Calculated properties

SevenNet-0 (machine-learned potential) gives CdZr3 [Fmmm] a volume per atom of 22.4 A^3/atom. r2SCAN+rVV10 predicts that PbI2 [Cmc21] has a volume per atom of 42.4 A^3/atom. Experiment gives PbI2 (R-3m) a volume of 41.84 Å³/atom (diffraction). GGA-PBEsol predicts that ZrCoSi [Cmcm] (remark: doubtful: it relaxed to a cell whose proportions differ from the given one's by over 8%) has a volume per atom of 14.4 A^3/atom. GGA-PBEsol gives beta-Mg2P2O7 [C2/m] a volume per atom of 10.7 A^3/atom. Measurements on it find a volume of 10.69 Å³/atom (diffraction). MACE-MPA-0 (machine-learned potential) gives TiY3O6 [R3] a volume per atom of 13.6 A^3/atom. rigid-ion Morse (force field) gives SnTiZr2O8 [C222] a volume per atom of 13.3 A^3/atom. vdW-DF2 gives BeSnSb2 [I-42d] a volume per atom of 31.0 A^3/atom. LDA predicts that SnMgAt4 [C2/m] has a volume per atom of 38.8 A^3/atom. r2SCAN+SOC predicts that Cd2RbCsSb2 [P4mm] has a volume per atom of 36.1 A^3/atom. r²SCAN gives Ru4Ca4BC3 [I4mm] a volume per atom of 19.3 A^3/atom. PET-MAD-S 1.6 (machine-learned potential) gives Mg2BN2Br [C2/c] a volume per atom of 15.4 A^3/atom. PET-MAD-S 1.6 (machine-learned potential) gives VSiGe [P3212] a volume per atom of 13.3 A^3/atom. r²SCAN gives La4Cd3Ge [P4/mmm] a volume per atom of 29.3 A^3/atom. HSE predicts that In3Lu3Te5Se [Cm] has a volume per atom of 32.7 A^3/atom. MACE-MPA-0+D3(BJ) (machine-learned potential) gives Mo5Se9Te [Cm] a volume per atom of 20.7 A^3/atom. r²SCAN gives CsGdSe2 [R-3m] a volume per atom of 33.3 A^3/atom.